Simulation summary

Compound	Space group	Case	observed	Method	Remark	Result
Sc2CoIn	P4/mmm, No. 123	-	-	PBEsol+SOC	-	calculated VBM–CBM gap 0.00 eV
SrAu2SnSe4	I222, No. 23	at p = 2 GPa	-	PBEsol	-	cell volume per atom 25.5 Å^3/atom
Na2SnS2Te	Imm2	on the lattice of Ag2SnS2Te	-	MGGAC	-	calculated lowest direct bandgap 2.715 eV
Ir3NiGe4	Pm, No. 6	-	-	BEEF-vdW	-	calculated VBM–CBM gap 0.00 eV
TaW8	I4/mmm, No. 139	-	-	MACE-MPA-0 (machine-learned potential)	-	c44 130.9 GPa; Poisson's ratio from the Hill-averaged bulk and shear moduli 0.323; isotropic aggregate V_P 5.426 km s⁻¹; isotropic aggregate V_S 2.773 km s⁻¹; Debye characteristic temperature from elastic data 365.1 K
V6RhGa	Pm-3	-	-	r2SCAN	-	electronic DOS in a window of about ±0.2 eV centered on the Fermi energy 0.974 states/eV per atom
CdBe7S5Se3	P3m1	-	-	r2SCAN	-	mass density 3.558 g/cm^3; mean nearest-neighbour (NN) spacing 2.162 Å; a-axis lattice constant 3.594 Å; lattice parameter c 23.89 Å; mean distance d_avg of the 4 nearest atoms from the Be site 2.185 Å
Hf2N2Se	P63/mmc	-	-	PBEsol	-	cell volume per atom 14.6 Å^3/atom
C14H10Br2	P21/c, No. 14	at p = 0.5 GPa	-	r2SCAN	-	harmonic average of the effective mass of holes over crystal directions 5.264 m0
LuAl2	P6/mmm, No. 191	-	-	WC	-	electronic DOS in a window of about ±0.2 eV centered on the Fermi energy 0.372 states/eV per atom; average electron speed at the Fermi level 6.275 10⁵ m/s
Ni3Nb2S8	P-3m1, No. 164	-	-	r2SCAN+rVV10	not the ground state	total magnetic moment per atom 0.46 μB per atom
MgPb3S3Se	Pmmm, No. 47	-	-	HSE03	-	calculated VBM–CBM gap 0.22 eV
AgSe	I4/m	+1.2% uniaxial strain along [001]	-	PBEsol	-	cell volume per atom 23.9 Å^3/atom
ZrCoSi	Pnma, No. 62	biaxially strained by +3% in the (100) plane	-	HSE06	-	electronic DOS in a window of about ±0.4 eV centered on the Fermi energy 0.483 states/eV per atom; strain energy 29.06 meV atom⁻¹; mean biaxial stress (tension positive) 10.23 GPa
Ga2TeSe	P-6m2	-	GaTe0.5Se0.5 (alloy, monoclinic, C2/m): band gap 1.8 eV (nanostructure, photoluminescence)	r2SCAN0	-	calculated VBM–CBM gap 2.06 eV
Zr6NiGa2	P-62m, No. 189	-	-	r2SCAN	-	heat of formation -0.46 eV atom⁻¹
YInCl6	C2/m, No. 12	-	-	rev-vdW-DF2	-	electron effective mass 0.85 m0
MnNi5Ga4	P4/mmm, No. 123	-	-	mBEEF	-	calculated VBM–CBM gap 0.00 eV
SnSi3C2Ge2	Cm, No. 8	at p = 6 GPa	-	PET-OMat-S (machine-learned potential)	-	cell volume per atom 15.5 Å^3/atom
TaRuPt4	F-43m, No. 216	-	-	HSE06	doubtful	electronic DOS in a window of about ±0.2 eV centered on the Fermi energy 0.400 states/eV per atom
Fe6AlGaSi4	P6/mmm	-	-	PBEsol	-	cell volume per atom 13.0 Å^3/atom
BaNiSe2O8	R-3	-	-	LAK	-	total magnetic moment per atom 0.17 μB per atom
MnAu4Cd3	I4/mmm, No. 139	-	-	MACE-MPA-0 (machine-learned potential)	-	cell volume per atom 18.8 Å^3/atom
Nb2Os3Sn2	R3m, No. 160	-3% [0001] uniaxial strain	-	r2SCAN	-	cell volume per atom 17.6 Å^3/atom
Nb4W2Mo3	P-3m1, No. 164	-	-	vdW-DF-C09	doubtful: it includes the strain energy of another functional's geometry	heat of formation -0.09 eV atom⁻¹
Ag2SiS3	Cc, No. 9	-	-	r2SCAN	-	heat of formation -0.47 eV atom⁻¹
HfZrO2Se2	Pmm2, No. 25	-	-	AM05	-	electron effective mass 0.23 m0
In3AsS3	P21/m, No. 11	-	-	HISS+SOC	doubtful	calculated lowest direct bandgap 0.611 eV
hexagonal WC	P-6m2, No. 187	-	-	SOGGA	-	electronic DOS in a window of about ±0.2 eV centered on the Fermi energy 0.144 states/eV per atom
Pd4SiGe3	Pmm2	-	-	PBEsol	-	cell volume per atom 19.4 Å^3/atom
Eu2Zn7Al	P-4m2, No. 115	-	-	r2SCAN	doubtful: it includes the strain energy of another functional's geometry	heat of formation -0.31 eV atom⁻¹
MgSc4Ir2	R-3m	-	-	rMS-RPBEl	-	heat of formation -0.59 eV atom⁻¹